First-principles data

When trigonal selenium in P3_221, no. 154 (-1.2% (0001) biaxial strain) is calculated with PBE+D3(BJ), the energy relative to the unstrained cell is 0.815 meV/atom and the mean in-plane stress, positive in tension is -0.401 GPa. We ran DFT (PBE) on Pb4Sn2S4TeSe in Amm2 (+1% biaxial strain in the (001) plane, other dimensions held) and found that its mean distance to the nearest neighbour is 2.831 Å, its shortest distance from Se to its first shell of neighbours is 3.023 Å and its longest distance from Se to its first shell of neighbours is 3.134 Å. When ordered In0.5Ga0.5As in Aem2, no. 39 (under uniaxial strain of -1% in the [001] direction) is calculated with PBE0, the calculated smallest direct gap is 1.456 eV. Experimentally, unstrained In0.5Ga0.5As (alloy, F-43m) has a band gap of 0.81 eV. We ran PBE+U on lithium europium arsenide (LiEuAs) in Pnma, no. 62 and found that its volume is 23 Å³/atom. When tungsten cobalt germanide (WCoGe) in P-62m, no. 189 (spins antiparallel between neighbouring (0001) planes) is calculated with DFT (PBEsol), the density of states within about 0.4 eV of the Fermi level is 1.130 states/eV per atom and the largest spin moment on one atom is 0.000 μB. We ran DFT (PBEsol) on ordered Si0.5Ge0.5 in P6_3/mmc, no. 194 and found that its bulk modulus is 81 GPa. We ran MACE-MPA-0 (machine-learned potential) on SnZn2GeO6 in R3, no. 146 (+2.25% (0001) biaxial strain) and found that its energy relative to the unstrained cell is 12.22 meV/atom and its mean in-plane stress, positive in tension is 7.623 GPa. When LiPC2O6 in R32 (on the lattice of LiFeC2O6) is calculated with DFT (PBE), the mean distance to the nearest neighbour is 1.470 Å and the mean distance from the P site to its 6 nearest neighbours is 2.094 Å. We ran GW (G₀W₀@PBE) on BaTiO3 in Amm2 (+0.75% biaxial strain in the (010) plane) and found that its calculated band gap is 3.7 eV. Experimentally, BaTiO3 (perovskite) has a band gap of 3.2 eV (approximate, undoped). We ran MACE-MPA-0 (machine-learned potential) on TaSiC2 in P3m1, no. 156 (remark: without LO-TO splitting) and found that its highest zone-center phonon is 593 cm-1. We ran optB88-vdW on ReMoS3Se in P3m1, no. 156 (+3% (0001) biaxial strain) and found that its density of states within about 0.2 eV of the Fermi level is 0.593 states/eV per atom. When potassium molybdenum sulfide (KMoS2) in P-1, no. 2 (ε = +2% along [100], all other strain components zero) is calculated with DFT (PBE) (remark: doubtful), the hole mass (harmonic mean over directions) is 2.267 m_e. We ran DFT (PBE) on SnMn6GeC2 in P4/mmm, no. 123 (remark: doubtful: it includes the strain energy of another functional's geometry) and found that its formation energy is 0.0 eV/atom. We ran DFT (PBE) on PrMnAl2Sn2 intermetallic in Cmcm, no. 63 and found that its volume is 22 Å³/atom. We ran DFT (PBE) on La2YSc3O9 in P-3m1 (on the lattice of La2YAl3O9) and found that its mean distance to the nearest neighbour is 2.034 Å and its mean distance from the Sc site to its 6 nearest neighbours is 1.890 Å. When wurtzite indium antimonide (sheared by +2.25% between the [0001] and [11-20] axes) is calculated with PET-OMat-S (machine-learned potential), the lowest optical phonon at the zone centre (negative if imaginary) is 30.33 cm⁻¹. We ran PBE+D3(BJ) on HfSeTe in P2/m, no. 10 and found that its shortest distance from Te to its first shell of neighbours is 2.864 Å and its longest distance from Te to its first shell of neighbours is 2.868 Å. We ran HSE06@PBE on ordered Ge0.25Si0.75O2 in C2, no. 5 (under uniaxial strain of -1.5% in the [010] direction) and found that its calculated band gap is 6.8 eV. When SrZrFe4 in F-43m (spins ferromagnetic) is calculated with DFT-LDA, the density of states within about 0.2 eV of the Fermi level is 1.203 states/eV per atom, the spin polarisation near the Fermi level is -24.38 % and the largest spin moment on one atom is 1.976 μB. We ran DFT-LDA on chalcopyrite copper indium diselenide and found that its volume is 24 Å³/atom. When it is measured, the volume is 24.30 Å³/atom (293 K, diffraction). We ran DFT (PBEsol) on ruthenium nickel silicide (RuNiSi4) in R-3m, no. 166 and found that its formation energy is -0.4 eV/atom. We ran DFT-LDA on indium aluminum gallium antimonide (InAlGaSb3) in Cm, no. 8 and found that its calculated smallest direct gap is 0.178 eV. We ran DFT (PBEsol) on Pd6InBBi in P-6, no. 174 and found that its volume is 15 Å³/atom. When SbVS4 in P-6m2, no. 187 (at the lattice parameters of SbNbS4) is calculated with rVV10, the mean distance to the nearest neighbour is 2.579 Å and the mean distance from the V site to its 6 nearest neighbours is 2.478 Å. When lithium manganese arsenate in Pnma, no. 62 is calculated with PBE+U, the magnetic moment is 0.0 μB/atom. We ran r²SCAN+rVV10 on MoGeSi in I4mm, no. 107 (+1.5% (001) biaxial strain) and found that its calculated band gap is 0.0 eV. When hafnium tin sulfide (HfSnS4) in P-3m1, no. 164 (-1.2% (0001) biaxial strain) is calculated with GW (G₀W₀@PBE), the calculated band gap is 1.9 eV. When ordered Hg0.5Cd0.5S in P6_3mc, no. 186 is calculated with B3PW91, the calculated smallest direct gap is 1.346 eV. When CdMn2ZnSe4 in Pm is calculated with AM05+U, the largest spin moment on one atom is 4.506 μB. When yttrium orthoaluminate in Imma, no. 74 (pressure: 2 GPa) is calculated with DFT (PBEsol), the volume is 10 Å³/atom. As measured, YAlO3 (P63/mmc) at ambient pressure has a volume of 12.34 Å³/atom (diffraction). When SnGe4C in C2, no. 5 is calculated with DFT (PBEsol), the volume is 19 Å³/atom. We ran DFT (PBE) on zirconium molybdenum nitride (ZrMoN2) in P-6m2, no. 187 (+1% (0001) biaxial strain) and found that its density of states within about 0.2 eV of the Fermi level is 0.259 states/eV per atom and its mean Fermi velocity is 2.355 10⁵ m/s.